Be3 Mn4 O12 S1 Si3 [P-43n] was studied in PBE+D3 (remark: D3 may have made this false), where its bulk modulus K equals 116 GPa. When it is measured, the bulk modulus is 111 GPa (helvite, single crystal, single-crystal compression). Within optB86b-vdW, B1 BaSe is found to have a bulk modulus K of 40 GPa. Experimentally, it has a bulk modulus of 43 GPa (high-pressure x-ray diffraction). CaTi2O4-type MgCr2O4 was studied in r2SCAN meta-GGA, where its atomic volume equals 9.3 Å^3/atom. Experimentally, MgCr2O4 (Fd-3m) has a volume of 10.32 Å³/atom (293 K, diffraction). V2AlC MAX phase [P63/mmc] was studied in r2SCAN+rVV10 (remark: the same as without the splitting, since it is a metal in r²SCAN+rVV10), where its highest Γ-point phonon frequency including LO-TO splitting equals 705 1/cm. S1 Si1 Zr1 [P4/nmm] was studied in revPBE+D3, where its effective isotropic shear modulus μ equals 104 GPa, its polycrystalline elastic modulus E equals 253 GPa, its isotropic Poisson's ratio equals 0.209, its elastic stiffness c11 equals 282 GPa, its elastic stiffness c12 equals 85.4 GPa and its elastic stiffness c13 equals 81.0 GPa. jamesonite (Pb4FeSb6S14) was studied in r2SCAN+rVV10, where its computed VBM–CBM gap equals 0.56 eV. Br5 Rb1 Sn2 [I4/mcm] was studied in revPBE, where its atomic volume equals 40.2 Å^3/atom. B11 ZrAg [P4/nmm] was studied in r2SCAN meta-GGA, where its lattice constant a equals 3.481 angstrom and its lattice parameter c equals 6.605 angstrom. In experiments on it, a = 3.47 Å (TiCu type (B11)). Within r2SCANh, rock-salt VO (remark: in its own antiferromagnetic order) is found to have a net magnetic moment μ of 0.00 μB per atom. Within revPBE, paraelectric SbSI (remark: it relaxed far from the starting structure) is found to have a computed lowest direct bandgap of 2.04 eV. When it is measured, the smallest direct gap is 1.88 eV (paraelectric, along c, 298 K, E parallel to c, absorption edge). Within BEEF-vdW, B6 La1 Ni12 [Cmc21] is found to have a heat of formation of -0.37 eV/atom. Br3 Mo1 [Pmmn] was studied in revPBE+D3, where its heat of formation equals -0.48 eV/atom. Experiment gives Br3 Mo1 (phase not stated) a formation enthalpy of -284 kJ/mol (298 K).